Simulation summary

compound; symmetry; functional; lattice constant a [Å]; lattice constant b [Å]; lattice constant c [Å]; cell angle β [degrees]; measured
Ba₂GaSe₄; P2₁/c; HSE06+D3; 13.040; 6.343; 20.341; 104.55; a = 13.239, b = 6.431, c = 20.643 Å (single crystal, single-crystal X-ray diffraction, on the paper's own axes)